Computed values

1. LaBiO2I2 [P4mm], sheet, 3 layers: HSE06@PBE calculated direct gap Eg,dir 2.047 eV
2. rock-salt aluminum nitride(110) slab, 11.5 Å film: PBE0@PBE calculated direct gap Eg,dir 3.119 eV [experimental value: AlN (F-43m): smallest direct gap = 5.93 eV (film, spectroscopic ellipsometry)]
3. In₂GaAlAs₄ [Cm, #8]: HSE06@PBE calculated direct gap Eg,dir 0.944 eV
4. rutile hafnium oxide(001) slab, 4.8 Å film: HSE06@PBE calculated direct gap Eg,dir 4.116 eV [experimental value: bulk HfO2 (phase not stated): smallest direct gap = 5.9 eV]
5. ordered MoS₁.₅Se₀.₅ [C2/m, #12]: HSE06@PBE calculated direct gap Eg,dir 1.882 eV
6. zinc selenide(110) slab, 12.2 Å film: r2SCAN calculated direct gap Eg,dir 2.152 eV [experimental value: bulk ZnSe (F-43m): band gap = 2.7 eV (bulk)]
7. K₂Sn₂AsSb(11-20) slab [P3m1, #156], 6.5 Å film: PBE calculated direct gap Eg,dir 0.550 eV
8. vacancy-ordered double perovskite cesium hexachloroplumbate(IV), (111) face, 12.5 Å film: PBE0@PBE calculated direct gap Eg,dir 3.409 eV
9. GaAl₃PAs₃(010) slab [Cm, #8], 4.0 Å film: HSE06@PBE calculated direct gap Eg,dir 2.758 eV
10. CaH₂O₂ [P-3m1, #164], 2D slab, 3 layers: r²SCAN+D3(BJ) calculated direct gap Eg,dir 4.475 eV
11. GaAl₄As₃Sb₂(11-20) slab [R3m, #160], 8.3 Å film: LDA calculated direct gap Eg,dir 1.190 eV
12. cesium oxide [R-3m, #166]: PBE+D3(BJ) calculated direct gap Eg,dir 1.018 eV [experimental value: smallest direct gap = 2.2 eV (powder, 4.2 K, optical absorption)]
13. Ge₃SSeTe [P3m1, #156]: PBEsol calculated direct gap Eg,dir 0.374 eV
14. TiSn₄S₁₀ [C2/m, #12]: LAK calculated direct gap Eg,dir 1.096 eV
15. GeSi2N4 [P21/m], (010) surface, 7.5 Å film: LDA calculated direct gap Eg,dir 0.827 eV
16. K₄PtNiH₄(110) slab [P4/mmm, #123], 11.4 Å film: PBE calculated direct gap Eg,dir 0.292 eV
17. rutile GeO2 [P42/mnm], (100) surface, 4.4 Å film: PBE0@PBE calculated direct gap Eg,dir 5.275 eV [experimental value: bulk GeO2 (rutile, P42/mnm): band gap = 4.68 eV (10 K, optical absorption)]
18. ordered Sb₂Se₀.₅Te₂.₅ [P2/m, #10], 2D slab, 1 layer: HSEsol calculated direct gap Eg,dir 1.206 eV
19. ZrTiO4 [I-4m2], (100) surface, 3.9 Å film: HSE06 calculated direct gap Eg,dir 5.477 eV [experimental value: bulk ZrTiO4 (alloy, Pbcn): band gap = 3.65 eV (diffuse reflectance at room temperature)]
20. ordered Sn₀.₅Ge₀.₅O₂ [P2₁/c, #14]: PBE0@PBE calculated direct gap Eg,dir 3.162 eV
21. rhombohedral BiAlO₃(11-20) slab [R3c, #161], 8.1 Å film: PBE calculated direct gap Eg,dir 2.890 eV
22. InGaO₃ [R-3, #148]: HSE06@PBE calculated direct gap Eg,dir 3.219 eV [experimental value: InGaO3 (β-Ga2O3 type, C2/m): band gap = 3.3 eV (approximate)]
23. CuPt-ordered GaP₀.₅As₀.₅(11-20) slab, 5.9 Å film: PBE0@PBE calculated direct gap Eg,dir 1.845 eV [experimental value: GaP0.5As0.5 (alloy, F-43m): smallest direct gap = 2.04 eV (polycrystal, 1e+17 carriers per cm³, 300 K, electroreflectance)]
24. lithium hydride(110) slab [Fm-3m, #225], 8.5 Å film: HSE06 calculated direct gap Eg,dir 4.244 eV